Calculated properties

[MACE-MPA-0 (machine-learned potential)] LaNi4Ge in Cmmm: mean atomic volume = 14.9 Å³/atom
[LDA] rock salt yttrium monosulfide: mean atomic volume = 19.9 Å³/atom; vs expt.: volume = 20.65 Å³/atom (diffraction)
[CHGNet 0.3.0 (machine-learned potential)] L10 NiFe in P4/mmm, +0.75% uniaxial strain along [110]: mean atomic volume = 11.2 Å³/atom; vs expt.: unstrained NiFe (P4/mmm): volume = 11.49 Å³/atom (diffraction)
[PET-OMat-S (machine-learned potential)] Pd2AgCu2In in P-6m2, at 8 GPa: mean atomic volume = 14.7 Å³/atom
[PBEsol] TaRu in Cmcm: mean atomic volume = 15.8 Å³/atom; vs expt.: TaRu (P4/mmm): volume = 15.79 Å³/atom (diffraction)
[r2SCAN] TiTcNiAl in F-43m: mean atomic volume = 13.4 Å³/atom
[r2SCAN] Ba6Pt5O15 in R32: mean atomic volume = 15.7 Å³/atom
[PBEsol] Ni2SSe in P4_2/mcm: mean atomic volume = 16.7 Å³/atom
[HSE06] AcLaTl2Te3Se in Pm: mean atomic volume = 38.3 Å³/atom
[r2SCAN] barium indate (Ba2In2O5) in Ima2, -0.5% biaxial strain in the (001) plane: mean atomic volume = 17.0 Å³/atom; vs expt.: unstrained Ba2In2O5 (Ima2): volume = 16.97 Å³/atom (diffraction)
[MACE-MPA-0 (machine-learned potential)] Ca4Ni4Ga in C2/m: mean atomic volume = 20.9 Å³/atom
[BEEF-vdW] Si9C7 in R3m: mean atomic volume = 11.5 Å³/atom